Calculated properties

Ge2Si (space group No. 12) / GGA-PBEsol / volume: 22 Å³ per atom
ordered In0.75Al0.25N (space group No. 12), under uniaxial strain of -1% in the [010] direction / GGA-PBE / volume: 12 Å³ per atom
W7Mo (space group C2/m), +2.4% biaxial strain in the (001) plane / PET-OMAD-S (machine-learned potential) / volume: 16 Å³ per atom
Pb2BiNbO6 (space group No. 87) / SevenNet-l3i5 (machine-learned potential) / volume: 15 Å³ per atom
ordered GeS0.25Se0.625Te0.125 (space group No. 6), under uniaxial strain of -2% in the [100] direction / rev-vdW-DF2 / volume: 23 Å³ per atom
NaNbO3 (space group No. 33), under biaxial strain of -1.5% in the (001) plane / DFT-LDA / volume: 11 Å³ per atom [measured: unstrained NaNbO3 (Pbcm): volume 11.92 Å³/atom (diffraction)]
W3MoTe8 (space group Pm) / PBE+D3(BJ) / volume: 24 Å³ per atom
ZrWO5 (space group Pmm2), at 10 GPa / PET-MAD-S 1.6 (machine-learned potential) / volume: 12 Å³ per atom
PdNiGeSi (space group No. 31), under biaxial strain of -1% in the (001) plane / MACE-MPA-0 (machine-learned potential) / volume: 14 Å³ per atom
Ni3TeO6 (space group No. 146) / SevenNet-0 (machine-learned potential) (remark: not the ground state) / volume: 11 Å³ per atom [measured: volume 10.37 Å³/atom (292 K, diffraction)]
HfMoNb2N4 (space group Pmm2) / GGA-PBE / volume: 11 Å³ per atom
Zr4TaC5 (space group I4/mmm), +0.8% uniaxial strain along [100] / GGA-PBEsol / volume: 12 Å³ per atom
Mg2Cd2Zn3S7 (space group No. 160) / SevenNet-0+D3(BJ) (machine-learned potential) / volume: 22 Å³ per atom
WN (space group P63/mmc) / GGA-PBEsol / volume: 10 Å³ per atom [measured: WN (P-6m2): volume 10.23 Å³/atom (diffraction)]
MgPb2S2Se (space group No. 71), under biaxial strain of -1.2% in the (001) plane / revPBE / volume: 25 Å³ per atom
Rh2S3 (space group R-3c), at 1.5 GPa / r2SCAN meta-GGA / volume: 16 Å³ per atom [measured: Rh2S3 (Pbcn) at ambient pressure: volume 15.54 Å³/atom (diffraction)]